DFT (PBEsol) gives a (110) thin film of CoSi2 (about 8 Å thick, with Cu for the outermost Si) a total magnetic moment per atom of 0.08 μ_B/atom.
DFT (PBEsol) predicts that ordered Hf0.5Ti0.5VO4 (#21) has a total magnetic moment per atom of 0.16 μ_B/atom.
DFT (PBE) predicts that a (100) slab of AlMn2Sb (#4) (14.8 Å film) has a total magnetic moment per atom of 1.23 μ_B/atom.
DFT (PBEsol) predicts that Au4Mn (#87) has a total magnetic moment per atom of 0.82 μ_B/atom. Measurements on it find a saturation moment per atom of 0.83 μB (Ni4Mo type, extrapolated to 0 K).
AM05 predicts that a (010) thin film of TiSi (about 7 Å thick, with Cu for the outermost Si) has a total magnetic moment per atom of 0.00 μ_B/atom.
DFT (PBEsol) predicts that the (010) surface of PdNi3 (P21/m) (5.4 Å film) has a total magnetic moment per atom of 0.62 μ_B/atom.
DFT (PBE) gives the (11-20) surface of NiFe (P-6m2) (7.4 Å film) a total magnetic moment per atom of 1.72 μ_B/atom.
vdW-DF-C09 gives a (100) slab of FeLiAs (#129) (3.8 Å film) a total magnetic moment per atom of 0.73 μ_B/atom.
PW91 predicts that a (001) thin film of MnSe (about 8 Å thick, with Zn for the outermost Mn) has a total magnetic moment per atom of 0.74 μ_B/atom.
DFT (PBE) gives a (110) thin film of Ni2Mn (about 8 Å thick, with Fe for the outermost Ni) a total magnetic moment per atom of 2.35 μ_B/atom.
DFT (PBE) predicts that NiVSi (#216) has a total magnetic moment per atom of 0.31 μ_B/atom.
SCAN predicts that FeScBi2O6 (#146) has a total magnetic moment per atom of 0.50 μ_B/atom.
DFT (PBEsol) gives a (110) slab of EuB6 (#221) (11.7 Å film) a total magnetic moment per atom of 0.96 μ_B/atom.
DFT (PBE) gives Al2NiCo (#63) a total magnetic moment per atom of 0.10 μ_B/atom.
DFT (r2SCAN) gives WNiPbSrO6 (#216) a total magnetic moment per atom of 0.20 μ_B/atom.
LDA (VWN) gives L10 PtFe (#123) a total magnetic moment per atom of 1.57 μ_B/atom. Measurements on it find a net moment of 1.7 μB/atom.
DFT-LDA predicts that a (111) thin film of Fe (about 8 Å thick) has a total magnetic moment per atom of 2.61 μ_B/atom.
DFT (PBE) gives Fe3Pt2Ni (#12) a total magnetic moment per atom of 1.62 μ_B/atom.
PBEsol+U predicts that Ni2CdO4 (#227) has a total magnetic moment per atom of 0.29 μ_B/atom.
DFT (r2SCAN) predicts that a (010) slab of CrAs (#62) (5.4 Å film) has a total magnetic moment per atom of 1.51 μ_B/atom.
DFT (PBEsol) gives a (001) thin film of Cu2Co (about 11 Å thick, with Ru for the outermost Cu) a total magnetic moment per atom of 0.05 μ_B/atom.
r²SCAN+rVV10 predicts that CoFeO4 (#10) has a total magnetic moment per atom of 0.50 μ_B/atom.
DFT (PBE) gives a (11-20) slab of CrAuO2 (#166) (6.1 Å film) a total magnetic moment per atom of 0.75 μ_B/atom.
LDA (VWN) gives a 2D slab of VAsBr (#156) (1 layer) a total magnetic moment per atom of 0.28 μ_B/atom.
DFT (PBEsol) predicts that a (001) thin film of Cr (about 10 Å thick, with Ni for the outermost Cr) (remark: doubtful) has a total magnetic moment per atom of 0.33 μ_B/atom.
DFT (PBEsol) gives a (010) slab of FeCo (#67) (5.9 Å film) a total magnetic moment per atom of 2.18 μ_B/atom.
DFT (r2SCAN) gives a 2D slab of CrOCl (#59) (2 layers) a total magnetic moment per atom of 1.00 μ_B/atom.
RPBE predicts that MnSb4 (#12) has a total magnetic moment per atom of 0.53 μ_B/atom.
DFT (PBE) predicts that L12 Co3Ti has a total magnetic moment per atom of 0.54 μ_B/atom.
DFT (PBEsol) predicts that NiPt2Pd (#47) has a total magnetic moment per atom of 0.43 μ_B/atom.
DFT (PBEsol) gives a (001) slab of MnTe2 (#205) (12.6 Å film) a total magnetic moment per atom of 0.69 μ_B/atom.
DFT (PBEsol) gives a (11-20) slab of AlCo (#166) (6.7 Å film) a total magnetic moment per atom of 0.38 μ_B/atom.